Simulation summary

| Crystal | Space group | Case | Functional | Remark | Result | lab value |
|---|---|---|---|---|---|---|
| ordered Hf<sub>0.5</sub>Zr<sub>0.5</sub>Cl<sub>4</sub> | P2 | - | SevenNet-0+D3(BJ) (machine-learned potential) | - | V/N 26.7 Å³/atom | - |
| HS | P41212 | - | HSE03 | - | calculated lowest direct bandgap 4.654 eV | - |
| PdNi<sub>3</sub>Ge<sub>2</sub>Si<sub>2</sub> | Pm | uniaxially strained by -2% along [100] | DFT-PBE | - | maximum first-shell bond length around nickel 2.851 Å; average transverse strain 0.688 % | - |
| HfO2 | Pca21 | +1.6% biaxial strain in the (010) plane | DFT-PBEsol | - | static relative permittivity 23.2 | HfO2 (orthorhombic ferroelectric, Pca21): static permittivity = 30 (approximate value, polycrystalline film) |
| ordered KCl<sub>0.5</sub>Br<sub>0.5</sub> | R-3m | under biaxial strain of -0.5% in the (0001) plane | DFT-r2SCAN | - | effective mass of electrons 0.42 m₀ | - |
| Sc6AlN7 | R-3m | - | DFT (LDA) | - | ΔH<sub>f</sub> -2.27 eV per atom | - |
| Ni<sub>4</sub>Ti<sub>2</sub>V<sub>2</sub>Ge<sub>7</sub> | I4/mmm | - | DFT-PBE | - | max. atomic spin moment m<sub>s</sub> 0.610 μB | - |
| Tl12NFBr8 | P4/m | - | HSE06@PBE | - | calculated band gap 1.68 eV | - |
| LiAg | Cmcm | - | DFT-PBEsol | - | ΔH<sub>f</sub> -0.13 eV per atom | - |
| Rb2Mg8YLuSb8 | C2/m | +1% biaxial strain in the (001) plane | PET-OMAD-S (machine-learned potential) | - | V/N 29.2 Å³/atom | - |
| α-quartz SiO2 | P3221 | - | DFT-PBEsol | - | effective mass of electrons 0.50 m₀ | SiO2 (amorphous): electron mass = 0.5 m_e (film, tunnelling effective mass, thermally grown thin oxide, Fowler-Nordheim tunnelling) |
| Fe5SiC | Cmcm | - | DFT-PBE | - | unit-cell edge length a 9.916 Å; b 7.905 Å; lattice parameter c 7.418 Å | - |
| Sc<sub>2</sub>InN<sub>3</sub> | P-3m1 | - | DFT (LDA) | - | effective mass of electrons 0.50 m₀ | - |
| InAlN2 | P3m1 | +3% uniaxial strain along [0001], other dimensions held | DFT-PBEsol | - | reciprocal of the direction-averaged inverse hole effective mass 0.300 m₀; elastic strain energy 11.03 meV per atom; uniaxial stress (+ tensile, − compressive) 9.026 GPa | - |
| Zr<sub>2</sub>Ti<sub>2</sub>Si<sub>3</sub>Ge | Pm | [100]–[001] shear strain: +2.25% | PW91 | - | electronic density of states near the Fermi level (within about 0.2 eV) 0.293 states/eV per atom | - |
| In<sub>4</sub>Ga<sub>3</sub>P<sub>7</sub> | R3m | - | MS2 | doubtful: it includes the strain energy of another functional's geometry | ΔH<sub>f</sub> -0.26 eV per atom | - |
| ScRuCd<sub>2</sub> | Fm-3m | using the ScRuGa<sub>2</sub> cell parameters | r²SCAN+SOC | - | electronic density of states near the Fermi level (within about 0.2 eV) 0.935 states/eV per atom; average Fermi velocity 3.673 10⁵ m/s | - |
| Hf<sub>3</sub>TaC<sub>4</sub> | Pm-3m | - | DFT-PBEsol | - | unit-cell edge length a 4.558 Å; theoretical density 13.41 g/cc; average nearest-neighbor distance 2.279 Å | - |
| ordered Ge<sub>0.5</sub>Sn<sub>2.5</sub>N<sub>4</sub> | R-3m | - | DFT-PBEsol | - | theoretical density 7.277 g/cc; average nearest-neighbor distance 2.080 Å; unit-cell edge length a 6.319 Å; lattice parameter c 15.41 Å; average distance from the Sn site to its first coordination shell 2.145 Å | - |
| ordered Cs<sub>0.5</sub>Na<sub>0.5</sub>F | R-3m | under biaxial strain of +0.5% in the (0001) plane | DFT-PBE | - | effective mass of electrons 0.44 m₀ | - |
| Mg<sub>4</sub>As<sub>2</sub>O<sub>9</sub> | P-3 | 67% unlike-species pairs, P-3 ordering | MACE-MPA-0 (machine-learned potential) | - | compression modulus 140 GPa | - |
| SrCd<sub>2</sub>As<sub>2</sub> | P-3m1 | under biaxial strain of +2.4% in the (0001) plane | DFT-PBEsol | without LO-TO splitting | highest-frequency Γ mode without LO–TO splitting 160 cm^-1 | - |
| rock-salt SnTe | Fm-3m | - | DFT-HSE06 | - | calculated lowest direct bandgap 0.231 eV | band gap = 0.2 eV |
| Zr<sub>3</sub>As | P6<sub>3</sub>/mmc | - | PET-OMAD-S (machine-learned potential) | - | C<sub>11</sub> -1811 GPa; C<sub>12</sub> 2080 GPa; C<sub>13</sub> 69.12 GPa; C<sub>33</sub> 180.2 GPa; C<sub>44</sub> 29.60 GPa | - |
| Zn<sub>2</sub>HfSnO<sub>6</sub> | R3 | - | DFT-PBE | - | C<sub>33</sub> 180.7 GPa; C<sub>44</sub> 71.39 GPa; Poisson's ratio ν<sub>H</sub> in the Hill approximation 0.246; longitudinal acoustic velocity (polycrystalline average) 5.519 km/s; speed of sound (shear waves, polycrystal) 3.204 km/s; elastic-constant Debye temperature T<sub>D</sub> 464.2 K | - |
| Hg<sub>6</sub>SeTe<sub>5</sub> | P-3m1 | - | PET-MAD-S 1.6 (machine-learned potential) | - | V/N 27.6 Å³/atom | - |
| LaTiAl<sub>2</sub>O<sub>6</sub> | R32 | 7.5 GPa | DFT-PBEsol | - | unit-cell edge length a 5.156 Å; lattice parameter c 12.73 Å; theoretical density 5.723 g/cc; average nearest-neighbor distance 1.928 Å; average of the 12 shortest interatomic distances from the Ti site 2.592 Å | - |
| Sb<sub>2</sub>SSe<sub>2</sub> | P3m1 | 3 GPa | B3PW91 | - | calculated band gap 0.82 eV | Sb2SSe2 (alloy, Pnma): band gap = 1.25 eV (nanostructure, optical absorption) |
| L10 NiFe | P4/mmm | +3% uniaxial strain along [001] | revPBE | - | V/N 11.8 Å³/atom | unstrained NiFe (P4/mmm): volume = 11.49 Å³/atom (diffraction) |
| Ca<sub>2</sub>In | Pnma | under biaxial strain of +2% in the (001) plane | DFT-PBEsol | - | electronic density of states near the Fermi level (within about 0.4 eV) 0.791 states/eV per atom; elastic strain energy 4.110 meV per atom; average in-plane stress (tensile positive) 1.133 GPa | - |
| CsCuO | Cmcm | - | RPBE+D3 | - | V/N 28.5 Å³/atom | volume = 25.60 Å³/atom (diffraction) |
| Mn<sub>2</sub>MgF<sub>6</sub> | P-3m1 | - | DFT-PBEsol | not the ground state | max. atomic spin moment m<sub>s</sub> 4.491 μB | - |